First-principles data

With DFT-HSE06, we obtain for Cu2HgI3Cl in Cm a computed bandgap energy of 1.47 eV. With DFT-HSE06, we obtain for CaCu2O4 (calcium copper oxide) in Pbcm a computed bandgap energy of 2.16 eV. With r2SCAN+rVV10, we obtain for NaInTeSe in Cc a computed bandgap energy of 1.78 eV. With DFT-r2SCAN, we obtain for Zr2NiSiP in P63/mmc a computed bandgap energy of 0.00 eV. With DFT-r2SCAN, we obtain for Yb4Mn2Sn5 intermetallic in C2/m a computed bandgap energy of 0.00 eV. With DFT-r2SCAN, we obtain for hexagonal PuGa3 a computed bandgap energy of 0.00 eV. In experiments on it, the band gap is 0 eV (a metal, no gap). Calculations on Gd3InS6 in Pnnm with DFT-HSE06 yield a computed bandgap energy of 1.83 eV. With DFT-r2SCAN, we obtain for La2Ru12Si7 (lanthanum ruthenium silicide) in P-6 a computed bandgap energy of 0.00 eV. Calculations on CrBr2F2 in Cmmm with r2SCAN+U+rVV10 yield a computed bandgap energy of 0.34 eV. With DFT-HSE06, we obtain for Fr4ZnAs2 (francium zinc arsenide) in R-3m a computed bandgap energy of 0.87 eV. Calculations on Cs2TlTeSe in P2_1/m with r2SCAN+rVV10 yield a computed bandgap energy of 0.00 eV. With DFT-HSE06, we obtain for SrAgTaS4 (strontium silver tantalum sulfide) in P2_1/m a computed bandgap energy of 2.88 eV. Calculations on CsHoSnCl6 in P312 with DFT-HSE06 (remark: 4f levels left out) yield a computed bandgap energy of 4.82 eV. Calculations on MnRhSn intermetallic in P6_3/mmc with DFT-r2SCAN yield a computed bandgap energy of 0.00 eV. With DFT-HSE06, we obtain for Sr6Bi2Al12O27 (strontium bismuth aluminum oxide) in R3 a computed bandgap energy of 4.76 eV. With r2SCAN+rVV10, we obtain for C12H11N3O4 in P2_1 a computed bandgap energy of 1.92 eV.